DFT results

- Nb<sub>2</sub>W<sub>2</sub>Se<sub>7</sub>Te in #8, +3% biaxial strain parallel to (100): PBE+D3(BJ) (remark: doubtful) average DOS within approximately ±0.4 eV of the Fermi level 0.454 states/eV per atom
- Sn<sub>2</sub>NF<sub>4</sub>Br in #47: DFT (LDA) average volume per atom 21 Å³ per atom
- SnAsSe<sub>3</sub>, 2D sheet, uniaxial ΔL/L<sub>0</sub> = +1.2% along the in-plane direction orthogonal to a shortest lattice vector: DFT-r2SCAN calculated E<sub>gap</sub> 0.8 eV
- Pb<sub>2</sub>ZrTiO<sub>6</sub> in #25: DFT-r2SCAN average volume per atom 14 Å³ per atom
- LaLuAl<sub>2</sub>O<sub>6</sub> in #121, -1.5% biaxial strain parallel to (001): DFT-PBE ε<sub>⊥</sub> (normal to the (001) plane) 1.169 %
- HgPbBi<sub>2</sub> in #156: DFT-PBEsol (remark: doubtful) average electron speed at the Fermi level 4.139 10⁵ m/s
- Be<sub>3</sub>Zn<sub>3</sub>S<sub>4</sub>Se<sub>2</sub> in #8, uniaxial strain ε = +1% along [001]: DFT-PBE hole effective mass (harmonic mean over directions) 0.424 m₀, strain-induced change in total energy 0.604 meV/atom, uniaxial stress (tension positive) 1.148 GPa
- RhCo in #164, +1% [11-20] uniaxial strain, lateral dimensions fixed: DFT-PBE magnetic moment 0.0 μB/atom
- monoclinic WO<sub>3</sub> in #14, +2% biaxial strain parallel to (001): DFT-PBEsol cell parameter a 7.767 Å, lattice parameter b 7.648 Å, cell parameter along the c axis 7.511 Å, calculated density 6.902 g/cm³, mean nearest-neighbour (NN) spacing 1.816 Å, distance from oxygen to the closest atom in its first coordination shell 1.791 Å; vs experiment: WO3 (monoclinic, P21/c): a = 7.297, b = 7.528, c = 7.68 Å (powder, P21/n setting, XRD Rietveld refinement, on the paper's own axes); unstrained WO3 (P21/c): density = 7.16 g/cm³
- IrNi<sub>3</sub>Si<sub>8</sub> in #65: DFT-PBE formation energy from the elements -0.4 eV per atom
- SnGeSb4S8 in C2/m: rVV10 mean distance between the S site and its first-shell neighbors 2.837 Å
- TaW in #65, -2.25% [001] uniaxial strain, lateral dimensions fixed: DFT-PBE mean nearest-neighbour (NN) spacing 2.753 Å, distance from tantalum to the closest atom in its first coordination shell 2.753 Å, maximum first-shell bond length around tantalum 2.819 Å
- Pb<sub>8</sub>S<sub>3</sub>Se<sub>3</sub>Te<sub>2</sub> in #6: DFT (LDA) average volume per atom 28 Å³ per atom
- Sn<sub>2</sub>CGe in #156: SCAN (remark: doubtful: it includes the strain energy of another functional's geometry) formation energy from the elements 0.7 eV per atom
- wurtzite ZnO in #186, uniaxial strain ε = -2% along [1-100]: DFT (LDA) cell parameter a 3.147 Å, cell parameter along the c axis 5.179 Å, calculated density 5.996 g/cm³, mean nearest-neighbour (NN) spacing 1.940 Å, distance from oxygen to the closest atom in its first coordination shell 1.940 Å, maximum first-shell bond length around oxygen 1.946 Å; vs experiment: unstrained ZnO (P63mc): a = 3.249, c = 5.206 Å; unstrained ZnO (zincite, P63mc): density = 5.68 g/cm³ (from specific gravity)
- Ba3ZrPb2O9 in P4/mmm: MACE-MPA-0 (machine-learned potential) average volume per atom 16 Å³ per atom
- BiSbTe3, sheet: DFT-r2SCAN ionisation energy 5.4 eV
- NbSn<sub>3</sub>S<sub>8</sub> in #187, lattice parameters set to NbSn<sub>3</sub>Se<sub>8</sub> values: PBE+D3(BJ) mean nearest-neighbour (NN) spacing 2.654 Å, average of the 3 shortest interatomic distances from the S site 2.654 Å
- CdMnTi<sub>2</sub>O<sub>6</sub> in #146, under +3.6% shear between [11-20] and [0001]: PBE+U magnetic moment 0.5 μB/atom
- YbTiWO<sub>6</sub> in #99, lattice parameters set to YbHfWO<sub>6</sub> values: DFT-r2SCAN average DOS within approximately ±0.2 eV of the Fermi level 0.626 states/eV per atom
- AgCoO2 in R-3m, on the lattice of NaCoO2: DFT-PBEsol elastic tensor component C<sub>33</sub> 329.3 GPa, elastic tensor component C<sub>44</sub> 7.18 GPa, Poisson's ratio from the Hill-averaged bulk and shear moduli 0.453
- ordered Ge<sub>0.375</sub>Si<sub>0.625</sub> in #38, +1.5% biaxial strain parallel to (001): GFN1-xTB (tight binding) average volume per atom 23 Å³ per atom
- Nb2WMoO8 in C2/m, +2.4% biaxial strain in the (100) plane: DFT-PBE maximum first-shell bond length around molybdenum 2.097 Å, ε<sub>⊥</sub> (normal to the (100) plane) -2.924 %
- ordered Ga<sub>0.5</sub>Al<sub>0.5</sub>N in #156, -1.5% [1-100] uniaxial strain, lateral dimensions fixed: LAK strain-induced change in total energy 3.403 meV/atom, uniaxial stress (tension positive) -5.851 GPa